Simulation summary

Within HSE06+SOC, PdFr2Br6 in Fm-3m is found to have a computed largest spacing between adjacent energy levels near the Fermi level of 1.674 eV and a computed gap between the highest occupied and lowest unoccupied levels of 1.674 eV.

Within DSH, a neutral I interstitial in AgHg2I5 in P1 (32-atom cell) is found to have a computed largest spacing between adjacent energy levels near the Fermi level of 1.609 eV, a total magnetic moment per cell of 1 Bohr magnetons and a maximum spin magnetic moment on a single atom of 0.283 Bohr magnetons.

perovskite cadmium metastannate was studied in HSE06, where its computed largest spacing between adjacent energy levels near the Fermi level equals 2.613 eV and its computed gap between the highest occupied and lowest unoccupied levels equals 2.613 eV. When CdSnO3 (Pnma) is measured, the band gap is 3.0 eV (powder).

Within LAK, the neutral point defect V_Sb (site 2 of 3) in BiSn2Sb3Te8 in Cm (supercell size: 42 atoms) is found to have a computed largest spacing between adjacent energy levels near the Fermi level of 0.347 eV and a computed gap between the highest occupied and lowest unoccupied levels of 0.000 eV.

The neutral point defect Ge_Si (next to 4 Sn) in Sn2Ge5Si5 in P-4m2 (supercell size: 48 atoms) was studied in HSE06, where its computed largest spacing between adjacent energy levels near the Fermi level equals 0.769 eV and its computed gap between the highest occupied and lowest unoccupied levels equals 0.769 eV.

The neutral point defect Se_S in W2SSeTe2 in P3m1 (supercell size: 24 atoms) was studied in rev-vdW-DF2, where its computed largest spacing between adjacent energy levels near the Fermi level equals 0.477 eV and its computed gap between the highest occupied and lowest unoccupied levels equals 0.477 eV.

Ca4N2ClI in R-3m was studied in HSE06, where its computed largest spacing between adjacent energy levels near the Fermi level equals 3.375 eV and its computed gap between the highest occupied and lowest unoccupied levels equals 3.375 eV.

Within evGW0@r2SCAN, PNO in P32 is found to have a computed largest spacing between adjacent energy levels near the Fermi level of 8.290 eV and a computed gap between the highest occupied and lowest unoccupied levels of 8.290 eV.

Within rSCAN, SnGe5Se3Te3 in Cm is found to have a computed largest spacing between adjacent energy levels near the Fermi level of 0.517 eV and a computed gap between the highest occupied and lowest unoccupied levels of 0.517 eV.

low-pressure magnesium boron nitride was studied in r2SCAN+rVV10, where its computed largest spacing between adjacent energy levels near the Fermi level equals 1.770 eV and its computed gap between the highest occupied and lowest unoccupied levels equals 1.770 eV.

Se substituting for Cu in CuMoO4-III in P-1 (1 in 4) was studied in HISS (remark: not the ground state; doubtful), where its computed largest spacing between adjacent energy levels near the Fermi level equals 1.339 eV.

Nb substituting for Bi in tetragonal scheelite BiVO4 in I41/a (1 in 4) was studied in RS-DDH (remark: doubtful), where its computed largest spacing between adjacent energy levels near the Fermi level equals 1.307 eV.

tetradymite (Bi2Te2S) in R-3m was studied in PBEsol+D3(BJ), where its computed largest spacing between adjacent energy levels near the Fermi level equals 0.271 eV and its computed gap between the highest occupied and lowest unoccupied levels equals 0.271 eV. In the lab, it shows a band gap of 0.22 eV (polycrystal, from the Seebeck coefficient against temperature).

CaSrSi in P31m was studied in B1WC (remark: doubtful), where its computed largest spacing between adjacent energy levels near the Fermi level equals 0.289 eV and its computed gap between the highest occupied and lowest unoccupied levels equals 0.289 eV.

Within PBEsol, Ga2Te5 in I4/m is found to have a computed largest spacing between adjacent energy levels near the Fermi level of 0.736 eV and a computed gap between the highest occupied and lowest unoccupied levels of 0.736 eV. As measured, Ga2Te5 (I4/m) has a smallest direct gap of 1.36 eV (film, optical absorption corrected for scattering).

Cd7S5Se2 in I-4m2 was studied in PBEsol, where its computed largest spacing between adjacent energy levels near the Fermi level equals 0.785 eV and its computed gap between the highest occupied and lowest unoccupied levels equals 0.785 eV.

The point defect Zn_Ga in GaCuBe2Te4 in I-42m (1 in every 4 substituted) was studied in AK13, where its computed largest spacing between adjacent energy levels near the Fermi level equals 1.433 eV and its computed gap between the highest occupied and lowest unoccupied levels equals 0.000 eV.

Within SCAN, B substituting for Si in MgAg2SiSe4 in I-42m (1 in 4) is found to have a computed largest spacing between adjacent energy levels near the Fermi level of 1.104 eV and a computed gap between the highest occupied and lowest unoccupied levels of 0.000 eV.

CoScCa3O6 in R-3c was studied in r2SCAN, where its computed largest spacing between adjacent energy levels near the Fermi level equals 2.455 eV and its computed gap between the highest occupied and lowest unoccupied levels equals 2.455 eV.

Within r2SCAN+rVV10, Al substituting for In (site 1 of 3) in Sc5In3N8 in R3m (1 in 9) is found to have a computed largest spacing between adjacent energy levels near the Fermi level of 1.137 eV and a computed gap between the highest occupied and lowest unoccupied levels of 1.137 eV.

The point defect Sb_P in K3BP2 in C2/c (1 in every 8 substituted) was studied in r2SCAN, where its computed largest spacing between adjacent energy levels near the Fermi level equals 1.944 eV and its computed gap between the highest occupied and lowest unoccupied levels equals 1.944 eV.

The neutral point defect Y_i in Y2FrF7 in Cmmm (supercell size: 30 atoms) was studied in MS-PBEl, where its computed largest spacing between adjacent energy levels near the Fermi level equals 5.596 eV and its computed gap between the highest occupied and lowest unoccupied levels equals 0.552 eV.

Within r2SCAN, Fe substituting for Mo in W3MoS3Se5 in Pm (1 in 4) is found to have a computed largest spacing between adjacent energy levels near the Fermi level of 0.283 eV and a computed gap between the highest occupied and lowest unoccupied levels of 0.283 eV.

Ba4Ta2O9 in P63/m was studied in rMS-RPBEl, where its computed largest spacing between adjacent energy levels near the Fermi level equals 4.433 eV and its computed gap between the highest occupied and lowest unoccupied levels equals 4.433 eV.